Relaxed structures from a DFT study of Bi on As's site in As2Se3 (C2/m)

They can include metastable forms and reference structures, such as a clean host or a free molecule. Learned potentials proposed many of the starting structures, and made any amorphous part.

A periodic cell (As19BiSe30), relaxed in r2SCAN+rVV10:
50
Lattice="-0.8078 0 9.4708 6.8407 -9.333 0.0162 6.8407 9.333 0.0162" pbc="T T T"
Se 5.017 -5.585 0.303
Se 5.013 -1.863 0.338
Se 11.892 0.004 0.333
Se 5.014 1.871 0.335
Se 5.02 5.593 0.301
As 9.536 -3.733 1.314
As 9.58 0.006 1.33
As 9.532 3.742 1.31
As 2.689 -1.853 1.362
As 2.685 1.862 1.356
Se 7.026 -7.297 2.672
Se 7.07 -3.65 2.674
Se 7.102 0.003 2.713
Se 7.064 3.657 2.669
Se 7.023 7.306 2.671
Se 3.558 0.001 3.13
Se 3.415 -3.748 3.209
Se 10.312 -1.866 3.219
Se 10.309 1.874 3.217
Se 3.42 3.752 3.211
As 7.987 -5.519 4.039
As 7.981 5.525 4.037
As 8.066 -1.844 4.078
As 8.061 1.852 4.074
Bi 1.143 0.002 4.357
As 4.843 -5.581 5.409
As 4.847 -1.848 5.388
As 11.601 0.003 5.432
As 4.847 1.854 5.389
As 4.836 5.587 5.405
Se 9.457 -3.737 6.305
Se 2.611 -1.876 6.284
Se 9.386 0.005 6.331
Se 2.611 1.883 6.285
Se 9.46 3.744 6.306
Se 5.798 -7.476 6.761
Se 5.807 -3.703 6.756
Se 5.81 0.003 6.765
Se 5.804 3.71 6.754
Se 5.796 7.481 6.757
As 3.345 -3.747 8.22
As 10.178 -1.875 8.189
As 3.338 0.002 8.212
As 10.177 1.881 8.186
As 3.348 3.751 8.219
Se 7.869 -5.585 9.178
Se 7.876 -1.856 9.187
Se 1.019 0.003 9.188
Se 7.875 1.857 9.185
Se 7.868 5.588 9.176

A periodic cell (As19BiSe30, charge -2), relaxed in r2SCAN+rVV10 with forces of up to 0.17 eV/Å left:
50
Lattice="-0.8078 0 9.4708 6.8407 -9.333 0.0162 6.8407 9.333 0.0162" pbc="T T T"
Se 11.886 0.003 0.212
Se 5.061 -5.545 0.304
Se 5.025 -1.859 0.287
Se 5.023 1.865 0.286
Se 5.06 5.55 0.304
As 9.58 -3.688 1.268
As 9.537 0.002 1.285
As 9.579 3.693 1.271
As 2.684 -1.783 1.444
As 2.683 1.784 1.444
Se 7.084 -7.239 2.685
Se 7.085 7.243 2.684
Se 7.143 -3.624 2.823
Se 7.143 3.629 2.82
Se 7.218 0.001 2.872
Se 3.631 0.003 2.986
Se 3.514 -3.708 3.308
Se 10.484 -1.85 3.253
Se 10.482 1.854 3.257
Se 3.513 3.712 3.311
As 8.087 -5.503 4.139
As 8.089 5.507 4.138
As 8.26 -1.845 4.195
As 8.257 1.847 4.194
Bi 0.927 0.002 4.438
As 11.845 0 5.174
As 4.695 -5.544 5.287
As 4.696 5.544 5.284
As 4.657 -1.862 5.401
As 4.653 1.863 5.398
Se 9.363 -3.728 6.267
Se 9.361 3.733 6.27
Se 2.438 -1.889 6.357
Se 2.435 1.892 6.361
Se 9.142 0.001 6.531
Se 5.673 -7.49 6.715
Se 5.75 -3.685 6.676
Se 5.75 3.688 6.671
Se 5.676 7.495 6.715
Se 5.622 0.003 6.797
As 10.168 -1.742 7.999
As 10.164 1.744 7.998
As 3.307 0 8.21
As 3.366 -3.769 8.295
As 3.365 3.77 8.293
Se 7.857 -5.47 9.195
Se 7.855 5.472 9.198
Se 7.805 -1.857 9.314
Se 0.924 0 9.322
Se 7.803 1.86 9.314

A periodic cell (As19BiSe30), relaxed in r2SCAN+rVV10 with forces of up to 0.11 eV/Å left:
50
Lattice="-0.8078 0 9.4708 6.8407 -9.333 0.0162 6.8407 9.333 0.0162" pbc="T T T"
Se 5.008 -5.652 0.301
Se 11.847 0 0.331
Se 5.011 5.653 0.299
Se 5.055 -2.056 0.49
Se 5.056 2.055 0.485
As 9.492 -3.704 1.312
As 9.525 0 1.301
As 9.488 3.704 1.313
As 2.666 -1.891 1.37
As 2.665 1.89 1.368
Se 7.09 -3.739 2.712
Se 7.071 -0.002 2.703
Se 7.086 3.738 2.712
Se 7.093 -7.468 2.774
Se 7.09 7.468 2.775
Se 3.415 -3.781 3.228
Se 10.282 -1.856 3.176
Se 3.472 -0.002 3.203
Se 10.279 1.855 3.175
Se 3.42 3.779 3.228
As 8.03 -5.573 4.115
As 8.06 -1.849 4.07
As 1.258 -0.002 4.136
As 8.056 1.846 4.068
As 8.026 5.572 4.117
As 4.82 -1.936 5.296
As 4.819 1.936 5.297
As 4.838 -5.614 5.428
As 11.691 0.001 5.419
As 4.835 5.614 5.424
Se 2.595 -1.945 6.182
Se 9.436 0.001 6.238
Se 2.596 1.945 6.185
Se 9.443 -3.717 6.308
Se 9.444 3.717 6.31
Se 5.911 -0.002 6.522
Se 5.816 -3.735 6.744
Se 5.814 3.734 6.743
Se 5.802 -7.487 6.794
Se 5.801 7.487 6.791
As 3.364 -3.789 8.243
As 10.165 -1.86 8.172
Bi 3.454 -0.003 8.18
As 10.164 1.858 8.172
As 3.368 3.783 8.242
Se 7.856 -5.606 9.19
Se 7.829 -1.864 9.161
Se 7.827 1.858 9.161
Se 7.854 5.604 9.189
Se 0.879 0 9.32

A periodic cell (As19BiSe30, charge +2), relaxed in r2SCAN+rVV10:
50
Lattice="-0.8078 0 9.4708 6.8407 -9.333 0.0162 6.8407 9.333 0.0162" pbc="T T T"
Se 5.076 -5.522 0.324
Se 5.077 5.517 0.328
Se 11.922 -0.002 0.477
Se 5.078 -1.206 0.693
Se 5.08 1.217 0.692
As 9.566 -3.758 1.337
As 9.563 3.756 1.331
As 2.554 -1.74 1.386
As 9.582 -0.002 1.368
As 2.552 1.751 1.38
Se 7.106 -3.66 2.604
Se 7.109 3.657 2.604
Se 6.95 -7.392 2.691
Se 6.954 7.391 2.691
Se 7.126 -0.002 2.871
Se 3.409 -3.748 3.139
Se 3.405 3.741 3.131
Se 3.139 0 3.241
Se 10.332 -1.9 3.335
Se 10.333 1.889 3.336
As 7.984 -5.54 3.999
As 7.988 5.535 4
As 8.082 -1.9 4.12
As 0.914 -0.001 4.096
As 8.084 1.895 4.12
As 4.847 -1.953 5.236
As 4.862 1.946 5.244
As 4.932 -5.613 5.399
As 11.723 -0.001 5.408
As 4.942 5.608 5.406
Se 2.524 -2.056 5.978
Se 2.533 2.054 5.971
Se 9.535 -0.005 6.406
Se 9.534 -3.775 6.457
Se 9.53 3.769 6.456
Se 5.731 -0.003 6.597
Se 5.926 -7.445 6.722
Se 5.878 -3.68 6.664
Se 5.884 3.677 6.677
Se 5.931 7.44 6.723
Bi 3.038 0 7.817
As 3.322 -3.894 8.14
As 3.327 3.889 8.14
As 10.291 -1.807 8.275
As 10.293 1.801 8.275
Se 7.883 -5.526 9.146
Se 7.879 5.514 9.145
Se 7.964 -1.793 9.19
Se 7.963 1.786 9.196
Se 0.644 -0.003 9.337

A periodic cell (As19BiSe30, charge -2), relaxed in r2SCAN+rVV10 with forces of up to 0.11 eV/Å left:
50
Lattice="-0.8078 0 9.4708 6.8407 -9.333 0.0162 6.8407 9.333 0.0162" pbc="T T T"
Se 5.044 -5.662 0.207
Se 5.044 5.664 0.207
Se 11.852 0.001 0.257
Se 5.114 -2.095 0.394
Se 5.112 2.097 0.393
As 9.409 -3.702 1.321
As 9.477 0 1.307
As 9.409 3.703 1.32
As 2.628 -1.929 1.384
As 2.626 1.93 1.385
Se 7.134 -7.457 2.847
Se 7.076 -3.716 2.833
Se 7.097 -0.001 2.782
Se 7.076 3.716 2.832
Se 7.135 7.456 2.847
Se 3.453 -3.785 3.23
Se 10.309 -1.851 3.172
Se 3.529 -0.001 3.209
Se 10.309 1.85 3.172
Se 3.452 3.783 3.23
As 8.058 -5.555 4.219
As 8.115 -1.838 4.184
As 1.329 -0.002 4.239
As 8.114 1.835 4.183
As 8.059 5.552 4.218
As 4.772 -1.92 5.162
As 4.771 1.922 5.162
As 4.804 -5.614 5.275
As 11.651 0 5.283
As 4.805 5.615 5.276
Se 2.56 -1.933 6.164
Se 9.406 0 6.204
Se 2.559 1.933 6.165
Se 9.42 -3.711 6.259
Se 9.419 3.711 6.26
Se 5.872 0 6.473
Se 5.796 -3.746 6.603
Se 5.795 3.745 6.605
Se 5.781 -7.49 6.667
Se 5.781 7.491 6.667
As 10.207 -1.86 8.119
As 10.207 1.86 8.117
As 3.459 -3.797 8.218
Bi 3.441 -0.001 8.152
As 3.458 3.796 8.218
Se 7.793 -1.892 9.213
Se 7.794 1.889 9.213
Se 7.811 -5.595 9.274
Se 7.812 5.592 9.272
Se 0.869 -0.002 9.383

A periodic cell (As19BiSe30, charge -2), relaxed in r2SCAN+rVV10 with forces of up to 0.10 eV/Å left:
50
Lattice="-0.8078 0 9.4708 6.8407 -9.333 0.0162 6.8407 9.333 0.0162" pbc="T T T"
Se 5.049 5.591 0.243
Se 11.886 0.018 0.283
Se 5.015 -5.617 0.383
Se 5.002 -1.887 0.425
Se 5.052 1.9 0.383
As 9.564 -3.744 1.253
As 2.632 -1.823 1.298
As 9.587 0.033 1.271
As 2.637 1.836 1.403
As 9.314 3.792 1.43
Se 6.801 7.491 2.238
Se 6.964 3.514 2.516
Se 7.032 -7.278 2.602
Se 7.095 -3.66 2.635
Se 7.085 -0.081 2.639
Se 3.427 -0.061 3.129
Se 3.144 -3.645 3.23
Se 10.329 -1.865 3.228
Se 10.211 1.907 3.21
Se 3.405 3.7 3.198
As 7.928 -5.584 3.981
As 8.048 -1.864 4.026
As 7.889 1.87 3.954
As 7.75 6.167 4.034
Bi 1.04 -0.419 4.372
As 11.53 0.045 5.34
As 4.787 5.577 5.338
As 4.851 -5.552 5.426
As 4.895 1.841 5.4
As 4.946 -1.876 5.529
Se 9.438 -3.749 6.289
Se 9.366 0.03 6.307
Se 2.649 1.811 6.273
Se 9.454 3.772 6.309
Se 2.755 -1.859 6.464
Se 5.814 -7.439 6.68
Se 5.845 3.722 6.696
Se 5.739 7.508 6.68
Se 5.909 -3.78 6.806
Se 5.92 0.047 6.78
As 10.177 -1.851 8.118
As 3.401 0.034 8.234
As 10.173 1.97 8.182
As 3.379 3.695 8.194
As 3.39 -3.807 8.326
Se 1.052 0.026 9.07
Se 7.885 1.849 9.147
Se 7.857 5.574 9.12
Se 7.905 -5.582 9.162
Se 7.877 -1.874 9.156

A periodic cell (As19BiSe30, charge -2), relaxed in r2SCAN+rVV10:
50
Lattice="-0.8078 0 9.4708 6.8407 -9.333 0.0162 6.8407 9.333 0.0162" pbc="T T T"
Se 11.891 0.019 0.223
Se 5.06 -5.533 0.289
Se 5.033 -1.834 0.266
Se 5.03 1.879 0.264
Se 5.053 5.572 0.289
As 9.576 -3.684 1.25
As 9.604 0.014 1.309
As 9.584 3.724 1.252
As 2.732 -1.762 1.418
As 2.733 1.795 1.424
Se 7.075 -7.247 2.643
Se 7.076 7.284 2.637
Se 7.133 -3.602 2.768
Se 7.2 0.021 2.813
Se 7.136 3.639 2.764
Se 3.654 0.021 2.978
Se 10.459 -1.839 3.199
Se 10.462 1.876 3.212
Se 3.489 -3.693 3.261
Se 3.489 3.732 3.261
As 8.052 -5.508 4.068
As 8.231 -1.818 4.141
As 8.23 1.855 4.143
As 8.05 5.545 4.062
Bi 0.932 0.017 4.389
As 11.864 0.019 5.158
As 4.775 -5.567 5.324
As 4.787 5.599 5.33
As 4.695 -1.847 5.378
As 4.69 1.88 5.373
Se 9.408 -3.695 6.241
Se 9.402 3.739 6.25
Se 2.475 -1.873 6.315
Se 2.471 1.91 6.314
Se 9.113 0.018 6.513
Se 5.721 -7.479 6.694
Se 5.79 -3.681 6.662
Se 5.788 3.719 6.662
Se 5.723 7.519 6.702
Se 5.653 0.021 6.754
As 10.121 -1.722 7.989
As 10.113 1.758 7.989
As 3.296 0.017 8.151
As 3.383 -3.751 8.27
As 3.371 3.787 8.27
Se 7.883 -5.485 9.168
Se 7.892 5.522 9.173
Se 7.838 -1.838 9.271
Se 0.965 0.016 9.262
Se 7.841 1.878 9.269

A periodic cell (As39BiSe60), relaxed in r2SCAN+rVV10:
100
Lattice="-13.6814 0 -0.0324 -6.0329 9.333 -9.487 -6.0329 -9.333 -9.487" pbc="T T T"
Se -13.874 0 -18.631
As -16.215 0.004 -17.663
Se -11.908 -2.045 -16.307
Se -18.675 0 -16.262
Se -11.908 2.051 -16.305
Se -22.197 -0.001 -15.864
Se -15.441 -1.875 -15.806
Se -15.442 1.876 -15.806
As -10.911 -3.805 -14.92
As -17.682 -1.864 -14.884
As -17.682 1.867 -14.885
As -10.909 3.809 -14.917
Bi -10.926 0.001 -14.586
As -14.114 -3.752 -13.613
As -20.944 -1.875 -13.639
As -14.19 -0.002 -13.615
As -20.945 1.871 -13.641
As -14.112 3.747 -13.615
Se -16.349 -3.735 -12.689
Se -9.502 -1.906 -12.671
Se -16.401 -0.001 -12.671
Se -9.502 1.905 -12.673
Se -16.346 3.734 -12.689
Se -9.493 -5.616 -12.636
Se -9.492 5.614 -12.634
Se -19.937 -3.731 -12.253
Se -13.119 -1.859 -12.26
Se -19.951 -0.002 -12.274
Se -13.118 1.858 -12.259
Se -19.939 3.728 -12.254
Se -13.101 -5.608 -12.234
Se -13.1 5.604 -12.233
As -8.715 -7.48 -10.796
As -15.579 -5.62 -10.808
As -8.707 -3.787 -10.759
As -15.585 -1.88 -10.809
As -8.726 -0.004 -10.789
As -15.586 1.872 -10.81
As -8.705 3.779 -10.755
As -15.578 5.614 -10.808
As -8.714 7.473 -10.797
Se -11.053 -7.474 -9.816
Se -17.901 -5.589 -9.839
Se -11.065 -3.744 -9.817
Se -17.909 -1.862 -9.846
Se -11.07 0 -9.827
Se -17.906 1.861 -9.846
Se -11.065 3.743 -9.818
Se -17.902 5.587 -9.841
Se -11.052 7.473 -9.815
Se -14.717 -7.459 -9.174
Se -7.854 -5.579 -9.158
Se -14.703 -3.728 -9.188
Se -7.863 -1.854 -9.167
Se -14.7 -0.001 -9.186
Se -7.861 1.854 -9.165
Se -14.703 3.727 -9.187
Se -7.853 5.579 -9.159
Se -14.715 7.46 -9.174
As -17.064 -7.467 -8.154
As -10.212 -5.597 -8.181
As -17.037 -3.729 -8.218
As -10.204 -1.864 -8.189
As -17.022 0.003 -8.207
As -10.203 1.869 -8.189
As -17.036 3.739 -8.219
As -10.212 5.601 -8.182
As -17.064 7.474 -8.151
Se -12.653 -5.597 -6.775
Se -5.833 -3.655 -6.788
Se -12.662 -1.864 -6.767
Se -5.82 0.001 -6.758
Se -12.66 1.866 -6.767
Se -5.833 3.656 -6.788
Se -12.653 5.599 -6.774
Se -16.28 -5.574 -6.337
Se -9.421 -3.723 -6.326
Se -16.259 -1.854 -6.333
Se -9.428 0 -6.326
Se -16.259 1.853 -6.333
Se -9.421 3.723 -6.324
Se -16.28 5.573 -6.338
As -11.654 -3.727 -5.392
As -4.823 -1.846 -5.388
As -11.66 0.001 -5.392
As -4.822 1.849 -5.387
As -11.654 3.73 -5.39
As -14.914 -3.728 -4.123
As -8.079 -1.859 -4.095
As -14.903 -0.002 -4.123
As -8.08 1.855 -4.096
As -14.914 3.726 -4.122
Se -10.323 -1.869 -3.182
Se -10.323 1.867 -3.184
Se -3.457 -0.001 -3.144
Se -13.893 -1.867 -2.757
Se -13.894 1.864 -2.757
Se -7.069 -0.001 -2.726
As -9.551 -0.005 -1.287
Se -11.885 -0.001 -0.315

A periodic cell (As39BiSe60, charge -2), relaxed in r2SCAN+rVV10:
100
Lattice="-13.6814 0 -0.0324 -6.0329 9.333 -9.487 -6.0329 -9.333 -9.487" pbc="T T T"
Se -13.833 0 -18.631
As -16.204 -0.002 -17.639
Se -11.838 -2.053 -16.314
Se -18.6 -0.001 -16.253
Se -11.84 2.05 -16.313
Se -22.073 -0.001 -16.01
Se -15.389 -1.857 -15.813
Se -15.391 1.856 -15.813
As -10.865 -3.794 -14.862
As -10.867 3.792 -14.865
As -17.614 -1.866 -14.84
As -17.617 1.864 -14.843
Bi -11.074 0 -14.532
As -13.813 0.001 -13.778
As -14.166 -3.738 -13.665
As -14.167 3.741 -13.665
As -21.026 -1.875 -13.626
As -21.028 1.878 -13.628
Se -16.398 -3.716 -12.763
Se -16.396 3.716 -12.76
Se -9.498 -5.609 -12.612
Se -9.564 -1.9 -12.604
Se -9.565 1.9 -12.606
Se -9.501 5.611 -12.611
Se -16.594 0.002 -12.508
Se -13.137 -5.59 -12.288
Se -19.967 -3.699 -12.279
Se -19.969 3.701 -12.281
Se -13.137 5.591 -12.289
Se -13.2 -1.852 -12.232
Se -20.055 0.001 -12.217
Se -13.201 1.853 -12.232
As -15.682 -1.745 -10.969
As -15.68 1.748 -10.97
As -8.681 -7.484 -10.775
As -8.74 0.001 -10.785
As -8.683 7.484 -10.777
As -15.567 -5.578 -10.747
As -8.724 -3.765 -10.731
As -8.726 3.765 -10.732
As -15.567 5.58 -10.745
Se -11.029 -7.476 -9.805
Se -17.899 -5.526 -9.818
Se -11.071 -3.763 -9.8
Se -11.126 0 -9.772
Se -11.073 3.761 -9.798
Se -17.899 5.526 -9.817
Se -11.03 7.474 -9.804
Se -17.989 -1.856 -9.712
Se -17.988 1.857 -9.715
Se -14.663 -7.453 -9.259
Se -14.743 -0.001 -9.281
Se -14.663 7.454 -9.258
Se -14.693 -3.765 -9.192
Se -14.692 3.764 -9.193
Se -7.842 -5.566 -9.127
Se -7.892 -1.841 -9.13
Se -7.891 1.843 -9.132
Se -7.841 5.566 -9.13
As -10.186 -5.615 -8.16
As -17.014 -3.721 -8.248
As -10.242 -1.849 -8.17
As -17.059 0 -8.204
As -10.241 1.847 -8.17
As -17.013 3.719 -8.25
As -10.185 5.614 -8.158
As -16.978 -7.54 -8.074
As -16.981 7.537 -8.072
Se -12.632 -5.624 -6.717
Se -5.802 -3.658 -6.71
Se -12.671 -1.87 -6.701
Se -5.804 0.001 -6.656
Se -12.668 1.868 -6.701
Se -5.8 3.658 -6.706
Se -12.629 5.623 -6.712
Se -9.418 -3.727 -6.296
Se -16.215 -1.858 -6.251
Se -9.44 -0.002 -6.333
Se -16.213 1.859 -6.252
Se -9.414 3.725 -6.298
Se -16.241 -5.606 -6.249
Se -16.243 5.607 -6.248
As -11.643 -3.739 -5.333
As -4.779 -1.859 -5.315
As -11.65 0 -5.318
As -4.777 1.858 -5.314
As -11.636 3.736 -5.33
As -14.948 -3.728 -4.159
As -14.924 0.001 -4.166
As -14.944 3.732 -4.158
As -8.126 -1.871 -4.139
As -8.125 1.871 -4.139
Se -10.362 -1.868 -3.221
Se -10.363 1.868 -3.225
Se -3.447 0.002 -3.097
Se -13.903 -1.874 -2.786
Se -7.116 0 -2.77
Se -13.9 1.876 -2.788
As -9.555 -0.002 -1.317
Se -11.875 0 -0.254

A periodic cell (As19BiSe30, charge -2), relaxed in r2SCAN+rVV10:
50
Lattice="-0.8078 0 9.4708 6.8407 -9.333 0.0162 6.8407 9.333 0.0162" pbc="T T T"
Se 11.87 0.023 0.246
Se 5.034 -5.532 0.312
Se 5.007 -1.834 0.301
Se 5.005 1.876 0.302
Se 5.035 5.574 0.312
As 9.561 -3.689 1.276
As 9.575 0.02 1.334
As 9.556 3.732 1.276
As 2.705 -1.759 1.46
As 2.707 1.8 1.455
Se 7.042 -7.24 2.668
Se 7.048 7.284 2.665
Se 7.117 -3.598 2.804
Se 7.115 3.64 2.804
Se 7.183 0.019 2.857
Se 3.602 0.021 3.017
Se 3.466 -3.686 3.287
Se 10.45 -1.838 3.251
Se 10.447 1.878 3.258
Se 3.467 3.726 3.29
As 8.031 -5.507 4.097
As 8.032 5.549 4.097
As 8.215 -1.817 4.185
As 8.213 1.859 4.189
Bi 0.862 0.023 4.416
As 11.782 0.019 5.155
As 4.753 -5.564 5.354
As 4.677 -1.844 5.419
As 4.674 1.88 5.416
As 4.759 5.6 5.354
Se 9.386 -3.704 6.277
Se 2.452 -1.867 6.348
Se 9.379 3.746 6.277
Se 2.451 1.909 6.351
Se 9.076 0.019 6.548
Se 5.682 -7.48 6.712
Se 5.763 -3.675 6.707
Se 5.766 3.714 6.703
Se 5.687 7.522 6.714
Se 5.63 0.021 6.796
As 10.105 -1.722 8.017
As 10.098 1.759 8.017
As 3.265 0.016 8.188
As 3.355 -3.743 8.297
As 3.354 3.781 8.296
Se 7.862 -5.475 9.2
Se 7.86 5.513 9.203
Se 7.818 -1.834 9.306
Se 0.939 0.019 9.292
Se 7.814 1.872 9.306

A periodic cell (As39BiSe60, charge -2), relaxed in r2SCAN+rVV10:
100
Lattice="-13.6814 0 -0.0324 -6.0329 9.333 -9.487 -6.0329 -9.333 -9.487" pbc="T T T"
Se -13.828 0.002 -18.62
As -16.193 0 -17.635
Se -11.824 -2.045 -16.342
Se -11.843 2.053 -16.341
Se -18.595 0.003 -16.237
Se -22.075 -0.004 -15.998
Se -15.384 -1.866 -15.815
Se -15.388 1.87 -15.807
As -10.867 -3.793 -14.893
As -10.879 3.797 -14.895
As -17.599 -1.862 -14.842
As -17.605 1.873 -14.842
Bi -11.118 0.011 -14.554
As -13.84 -0.011 -13.806
As -14.132 -3.748 -13.638
As -21.024 -1.881 -13.623
As -21.029 1.873 -13.619
As -14.149 3.739 -13.65
Se -16.37 -3.738 -12.76
Se -16.377 3.746 -12.752
Se -9.484 -5.62 -12.61
Se -9.558 -1.9 -12.62
Se -9.559 1.903 -12.608
Se -9.483 5.622 -12.606
Se -16.625 0.003 -12.507
Se -13.097 -5.59 -12.26
Se -19.962 -3.709 -12.261
Se -13.201 1.848 -12.251
Se -19.962 3.704 -12.264
Se -13.106 5.585 -12.259
Se -13.193 -1.85 -12.236
Se -20.055 -0.004 -12.216
As -15.688 -1.75 -10.983
As -15.693 1.752 -10.982
As -8.68 -7.485 -10.767
As -8.75 0.002 -10.809
As -8.678 7.477 -10.773
As -15.542 -5.59 -10.735
As -8.723 -3.767 -10.749
As -8.719 3.762 -10.741
As -15.543 5.581 -10.744
Se -11.024 -7.478 -9.796
Se -17.872 -5.537 -9.835
Se -11.074 -3.769 -9.814
Se -11.131 0.002 -9.799
Se -11.073 3.768 -9.811
Se -17.874 5.528 -9.827
Se -11.022 7.477 -9.8
Se -17.979 -1.872 -9.732
Se -17.977 1.864 -9.734
Se -14.757 0.003 -9.291
Se -14.645 -7.444 -9.233
Se -14.69 -3.75 -9.187
Se -7.896 -1.837 -9.153
Se -14.684 3.755 -9.201
Se -14.64 7.453 -9.241
Se -7.841 -5.554 -9.138
Se -7.895 1.842 -9.147
Se -7.837 5.56 -9.137
As -17.01 -3.712 -8.26
As -17.004 3.726 -8.259
As -10.189 -5.588 -8.167
As -10.238 -1.839 -8.189
As -17.059 0.001 -8.216
As -10.24 1.848 -8.18
As -10.189 5.595 -8.17
As -16.959 -7.536 -8.067
As -16.953 7.54 -8.067
Se -12.627 -5.612 -6.734
Se -5.808 -3.659 -6.74
Se -12.681 -1.856 -6.74
Se -5.817 0 -6.692
Se -12.679 1.863 -6.738
Se -5.8 3.665 -6.746
Se -12.624 5.619 -6.731
Se -9.446 -0.002 -6.363
Se -16.246 -5.602 -6.255
Se -9.423 -3.707 -6.324
Se -16.227 -1.856 -6.28
Se -16.231 1.846 -6.275
Se -9.423 3.709 -6.326
Se -16.241 5.593 -6.261
As -11.646 -3.723 -5.374
As -4.787 -1.854 -5.357
As -11.66 0.004 -5.367
As -4.788 1.857 -5.355
As -11.643 3.734 -5.37
As -14.924 -3.729 -4.128
As -8.078 -1.87 -4.097
As -14.898 -0.003 -4.13
As -8.081 1.867 -4.097
As -14.922 3.72 -4.125
Se -10.312 -1.854 -3.203
Se -10.314 1.864 -3.204
Se -3.426 0 -3.093
Se -13.882 -1.872 -2.755
Se -13.881 1.866 -2.754
Se -7.065 0.002 -2.741
As -9.524 -0.005 -1.302
Se -11.835 -0.004 -0.265

A periodic cell (As19BiSe30, charge -2), relaxed in r2SCAN+rVV10 with forces of up to 0.14 eV/Å left:
50
Lattice="-0.8078 0 9.4708 6.8407 -9.333 0.0162 6.8407 9.333 0.0162" pbc="T T T"
Se 11.98 0.037 0.249
Se 5.055 1.883 0.224
Se 5.012 5.599 0.232
Se 4.927 -5.571 0.329
Se 4.73 -1.797 0.502
As 2.688 1.981 1.144
As 9.588 -3.766 1.25
As 9.651 -0.004 1.347
As 9.426 3.789 1.254
As 2.254 -1.73 1.462
Se 7.074 -7.293 2.622
Se 7.267 -0.024 2.64
Se 6.649 7.074 2.62
Se 7.072 -3.683 2.701
Se 7.002 3.513 2.698
Se 3.162 -3.614 3.134
Se 3.468 3.758 3.067
Se 10.355 -1.907 3.217
Se 10.395 1.92 3.165
Se 4.196 0.204 3.43
Bi 1.521 -0.126 3.841
As 8.052 -5.57 3.992
As 7.723 5.474 3.998
As 8.108 -1.888 4.065
As 8.188 1.826 4.086
As 4.955 1.576 5.312
As 11.76 0.039 5.37
As 4.914 -5.56 5.469
As 4.883 -1.96 5.46
As 5.001 5.589 5.499
Se 2.717 1.852 6.145
Se 9.525 -3.717 6.242
Se 9.514 0.016 6.227
Se 9.486 3.777 6.244
Se 2.585 -1.901 6.269
Se 5.889 -7.421 6.743
Se 5.895 7.564 6.729
Se 5.898 -0.211 6.799
Se 5.845 -3.779 6.915
Se 5.907 3.97 7.001
As 3.529 3.713 7.991
As 10.235 -1.85 8.138
As 3.269 -0.073 8.218
As 10.195 1.866 8.162
As 3.231 -3.704 8.272
Se 0.931 0.098 9.015
Se 7.877 -5.607 9.136
Se 7.927 -1.809 9.128
Se 7.755 5.496 9.084
Se 7.891 1.785 9.153

A periodic cell (As19BiSe30), relaxed in HSE06:
50
Lattice="-0.8078 0 9.4708 6.8407 -9.333 0.0162 6.8407 9.333 0.0162" pbc="T T T"
Se 5 -5.601 0.291
Se 4.984 -1.86 0.328
Se 11.869 0.004 0.314
Se 4.985 1.869 0.326
Se 5.002 5.61 0.29
As 9.538 -3.721 1.317
As 9.603 0.006 1.332
As 9.535 3.73 1.315
As 2.687 -1.86 1.376
As 2.683 1.871 1.371
Se 7.048 -7.272 2.687
Se 7.104 -3.644 2.686
Se 7.122 0.003 2.715
Se 7.101 3.651 2.684
Se 7.045 7.278 2.687
Se 3.523 0.002 3.123
Se 3.427 -3.751 3.195
Se 10.319 -1.86 3.213
Se 10.317 1.866 3.211
Se 3.431 3.756 3.197
As 8.013 -5.515 4.036
As 8.008 5.521 4.034
As 8.083 -1.835 4.069
As 8.081 1.841 4.066
Bi 1.146 0.003 4.355
As 4.823 -5.588 5.41
As 4.828 -1.866 5.408
As 11.596 0.003 5.414
As 4.828 1.872 5.408
As 4.819 5.594 5.407
Se 9.451 -3.721 6.32
Se 2.596 -1.896 6.283
Se 9.393 0.005 6.323
Se 2.596 1.902 6.283
Se 9.454 3.728 6.321
Se 5.788 -7.479 6.724
Se 5.79 -3.715 6.747
Se 5.783 0.002 6.742
Se 5.788 3.722 6.745
Se 5.787 7.487 6.722
As 3.34 -3.769 8.24
As 10.168 -1.861 8.173
As 3.314 0.002 8.225
As 10.168 1.865 8.171
As 3.342 3.772 8.239
Se 7.891 -5.562 9.203
Se 7.901 -1.846 9.193
Se 1.033 0.003 9.214
Se 7.901 1.848 9.191
Se 7.89 5.566 9.201

A periodic cell (As19BiSe30, charge -2), relaxed in HSE06:
50
Lattice="-0.8078 0 9.4708 6.8407 -9.333 0.0162 6.8407 9.333 0.0162" pbc="T T T"
Se 11.88 0.003 0.181
Se 5.045 -5.537 0.304
Se 4.998 -1.852 0.264
Se 4.997 1.857 0.264
Se 5.044 5.543 0.303
As 9.592 -3.682 1.27
As 9.586 0.002 1.289
As 9.591 3.688 1.273
As 2.719 -1.762 1.469
As 2.718 1.764 1.469
Se 7.112 -7.237 2.702
Se 7.114 7.242 2.701
Se 7.171 -3.618 2.827
Se 7.257 0.001 2.844
Se 7.171 3.622 2.825
Se 3.641 0.003 2.986
Se 10.479 -1.866 3.248
Se 3.496 -3.711 3.318
Se 10.477 1.869 3.252
Se 3.495 3.714 3.322
As 8.085 -5.504 4.132
As 8.086 5.508 4.131
As 8.269 -1.84 4.167
As 8.265 1.843 4.166
Bi 0.914 0.002 4.429
As 11.848 0.001 5.163
As 4.702 -5.559 5.298
As 4.704 5.558 5.295
As 4.63 -1.863 5.418
As 4.626 1.865 5.416
Se 9.379 -3.717 6.264
Se 9.376 3.723 6.267
Se 2.427 -1.889 6.353
Se 2.424 1.892 6.356
Se 9.121 0.001 6.538
Se 5.642 -7.499 6.701
Se 5.719 -3.684 6.656
Se 5.719 3.686 6.652
Se 5.645 7.503 6.701
Se 5.577 0.003 6.804
As 10.145 -1.721 7.975
As 10.141 1.725 7.976
As 3.285 0 8.201
As 3.344 -3.766 8.306
As 3.342 3.767 8.306
Se 7.879 -5.466 9.22
Se 7.88 5.468 9.223
Se 7.843 -1.845 9.336
Se 7.842 1.848 9.336
Se 0.959 0 9.356
